| crystal | space group | case | theory | volume [Å³/atom] | measured |
|---|---|---|---|---|---|
| dihafnium nitride (Hf2N) | Pnnm | - | DFT-r2SCAN | 15.3 | - |
| C54-titanium disilicide | - | under uniaxial strain of -1.2% in the [100] direction | AM05 | 13.6 | unstrained TiSi2 (Fddd): volume = 14.14 Å³/atom (diffraction) |
| Mg1 Pb3 Se2 Te2 | R3m | - | optB88-vdW | 31.5 | - |
| In1 S3 Sn1 | P-31m | - | HSE06+D3(BJ) | 23.3 | - |
| Ag2 As2 Br1 H6 I1 | Pm | - | DFT-r2SCAN | 19.4 | - |
| layered antiperovskite Li7O2Br3 | I4/mmm | - | DFT-PBEsol | 13.6 | volume = 14.66 Å³/atom (diffraction) |
| Rh3 V2 | Immm | P = 12 GPa | PET-OMAD-S (machine-learned potential) | 12.7 | - |
| Cu3 Ni2 | C2/m | - | DFT-HSE06 | 11.3 | - |
| Nb1 Pt2 | Immm | under uniaxial strain of +3% in the [010] direction | optB88-vdW | 16.3 | unstrained Nb1 Pt2 (Immm): volume = 15.60 Å³/atom (diffraction) |
| In4 Ni3 Pd1 | Im-3m | - | DFT-HSE06 | 15.8 | - |
| Co1 Ga2 Y1 | Cmcm | - | DFT-r2SCAN | 17.1 | - |
| Hf2 S2 Se2 Te2 Zr1 | C2/m | - | SCAN+rVV10 | 26.8 | - |
| Ag2 Cu3 Ta1 | P4mm | P = 4 GPa | PET-MAD-S 1.6 (machine-learned potential) | 14.0 | - |
| Ag2 Sn3 | P-3m1 | - | rev-vdW-DF2 | 26.0 | - |
| Cl2 Ga1 I1 | C2/m | P = 1.5 GPa | PET-OMat-S+D3(BJ) (machine-learned potential) | 29.8 | - |
| Cr1 Mo1 Pt4 | P4/mmm | - | DFT-PBEsol | 14.3 | - |
| rock-salt aluminum nitride | - | biaxial ε_∥ = -0.5%, (111) plane | vdW-DF-C09 | 8.4 | unstrained AlN (P63mc): volume = 10.43 Å³/atom (diffraction) |
| thallium hexachloroplatinate (Tl2PtCl6) | Fm-3m | - | r2SCAN+SOC | 26.4 | volume = 25.79 Å³/atom (diffraction) |
| ordered Ca0.25Sr0.75S | P4/mmm | biaxial ε_∥ = +3%, (100) plane | DFT-r2SCAN | 27.7 | - |
| Ge1 In2 S1 | I-42d | - | DFT-PBEsol | 27.4 | - |
| magnesium metagermanate ilmenite | - | - | DFT-r2SCAN | 9.7 | volume = 9.67 Å³/atom (diffraction) |
| Ca1 Cu1 Ga2 Ni1 | I-4m2 | - | HSEsol | 17.0 | - |
| Au1 In2 Ni1 | R3m | - | DFT-r2SCAN | 19.5 | - |
| Mn2FeSn | F-43m | - | TM | 13.9 | - |